Ti6Zn4AlCd (C2/m, #12) by HSE06 (remark: doubtful) => magnetic moment per atom 0.51 μ_B/atom
Mn2CoGa (F-43m, #216) by OFR2 (remark: doubtful: the run may have ended in a false, metastable or unconverged electronic or spin state) => magnetic moment per atom 1.93 μ_B/atom; vs lab value: saturation moment per atom = 0.5125 μB (polycrystal, 5 K, SQUID VSM magnetisation)
CoNi5 (P-62m, #189) by GGA-PBEsol => magnetic moment per atom 0.83 μ_B/atom
Mn3HgTe4 (Pm) by r²SCAN (remark: not the ground state) => magnetic moment per atom 1.88 μ_B/atom
BaMnSO (P2_1/m, #11), lattice fixed to that of BaCoSO by HSE06 => magnetic moment per atom 0.00 μ_B/atom
MnPtNi4 (P2/m, #10) by LDA => magnetic moment per atom 0.97 μ_B/atom
L12-ordered Fe3Pt, +3% equibiaxial strain in (111), other strain components zero by r2SCAN+SOC => magnetic moment per atom 2.38 μ_B/atom; vs lab value: unstrained Fe3Pt (Cu3Au type, Pm-3m): saturation moment per atom = 2.24 μB (0 K, ordered state)
YMoGe (P4/nmm, #129), lattice fixed to that of YTaGe by HISS => magnetic moment per atom 0.25 μ_B/atom
HfV2Se4 (Imma, #74) by r²SCAN => magnetic moment per atom 0.00 μ_B/atom
Mg2Co3Ga (R-3m, #166), -1% biaxial strain parallel to (0001) by HSE06 => magnetic moment per atom 0.98 μ_B/atom
Ba2OsBiO6 (R-3, #148), under 6 GPa pressure by AM05 (remark: not the ground state) => magnetic moment per atom 0.30 μ_B/atom
VRhPtZn (I-4m2, #119) by AM05 => magnetic moment per atom 0.07 μ_B/atom